DFT results

PBEsol run on AlPtTa (space group #216) finished: cell volume per atom = 18 A^3/atom
rVV10 run on cadmium iodide (space group #12) (remark: doubtful: it relaxed to a cell whose proportions differ from the given one's by over 8%) finished: cell volume per atom = 37 A^3/atom; vs measured: CdI2 (P3m1): volume 35.47 Å³/atom (diffraction)
PBEsol run on 8H-silicon carbide, Zn_Si (site 4 of 4), x_Zn = 3.12% (remark: doubtful: the moment doesn't fit the electron count, so bands are partly filled on this k-mesh) finished: total spin magnetic moment of the cell = 0.505 μB, maximum spin magnetic moment on a single atom = 0.049 μB
HSE06 run on Ruddlesden–Popper Ta₂SrLi₂O₇ (space group #139), F_O (5-fold site), sublattice concentration 1/14 finished: computed widest DOS gap near the Fermi level EF = 3.557 eV, computed energy separation between the highest filled and lowest empty states = 0.000 eV; vs measured: undoped Ta2SrLi2O7 (I4/mmm): band gap 3.9 eV (powder, diffuse reflectance)
rVV10 run on ordered ReS₁.₅Te₀.₅ (space group #2), I_S (site 2 of 3), sublattice concentration 1/18 finished: ΔE_sub = 2.2 eV
PBEsol run on PtV₂Si₂ (space group #127), Hf_V, sublattice concentration 1/12 finished: ΔE_sub = -0.8 eV
r2SCAN run on SnGaAg₂Se₄ (space group #82) finished: mean density of states in a window of roughly ±0.4 eV centred on EF = 0.309 states/eV per atom
BLYP run on ZrTa5Mo6 (space group Immm), (001) surface, 20.4 Å film (remark: doubtful: it includes the strain energy of another functional's geometry) finished: surface energy σ = 2.2 J/m^2
PBEsol run on Pt3Ni5GeSi3 (space group Pm), neutral O interstitial, 24-atom cell finished: mean density of states in a window of roughly ±0.4 eV centred on EF = 0.313 states/eV per atom
mBJ run on CuAgB2S4 (space group I-4) finished: computed VBM–CBM gap = 2.4 eV
r2SCAN run on AgBaI₃ (space group #12), neutral Va_I (next to 2 Ag), 30 atoms per supercell (remark: doubtful) finished: total spin magnetic moment of the cell = 0.970 μB
LDA run on PbLa₂I₂ (space group #166), neutral Va_La, 35 atoms per supercell finished: total spin magnetic moment of the cell = 1 μB, maximum spin magnetic moment on a single atom = 0.160 μB
PBEsol run on MgCaSe₂ (space group #38) finished: cell volume per atom = 28 A^3/atom
BEEF-vdW run on Zn₄Mg₅ (space group #139) finished: mean density of states in a window of roughly ±0.2 eV centred on EF = 0.375 states/eV per atom
r2SCAN+SOC run on Sn₃ZrS₅Te₃ (space group #156), Br_S (site 1 of 5), sublattice concentration 1/15 (remark: doubtful: it includes the strain energy of another functional's geometry) finished: ΔE_sub = -0.3 eV
r2SCAN run on Zn₂SnCdTe₄ (space group #12), (100) surface plane, 13.7 Å thick film finished: avg. NN distance rNN = 2.774 angstrom, z_max − z_min of the slab's atomic positions = 11.52 angstrom, smallest interatomic separation = 2.568 angstrom
vdW-DF-cx run on TlCl2Br (space group Cm) finished: average electron effective mass = 0.53 m0
LDA run on TiPt5P (space group P4/mmm), Zr substituting for Ti, 1 in 4 finished: mean density of states in a window of roughly ±0.4 eV centred on EF = 0.583 states/eV per atom
PBEsol run on Cu₂Zr₂Si₂AsP (space group #99), neutral Va_P, 32 atoms per supercell finished: mean density of states in a window of roughly ±0.4 eV centred on EF = 0.227 states/eV per atom
PET-OMat-S (machine-learned potential) run on TiHf₂Te₉ (space group #2) (remark: doubtful: it includes the strain energy of another functional's geometry) finished: mixing enthalpy with respect to P21/m HfTe₃ and P21/m TiTe₃ = 2.115 meV/atom
r2SCAN+SOC run on In₂IrSr (space group #63), (001) surface plane, 8.0 Å thick film (remark: doubtful: it includes the strain energy of another functional's geometry) finished: surface energy σ = 0.9 J/m^2
r2SCAN run on GaIn₇PAs₇ (space group #1), Sn_As (site 5 of 7), sublattice concentration 1/14 finished: length of lattice vector a = 4.281 angstrom, unit-cell edge length b = 7.363 angstrom, cell length c = 14.73 angstrom, average of the 4 shortest interatomic distances from the doping site = 2.716 angstrom, relative change in mean atomic volume = 1.457 %
r2SCAN+SOC run on Cd₂SrGe₂ (space group #139), (100) surface plane, 8.9 Å thick film finished: mean density of states in a window of roughly ±0.2 eV centred on EF = 0.428 states/eV per atom
HSE06 run on Al₂SrGe₂O₈ (space group #147) finished: computed VBM–CBM gap = 5.7 eV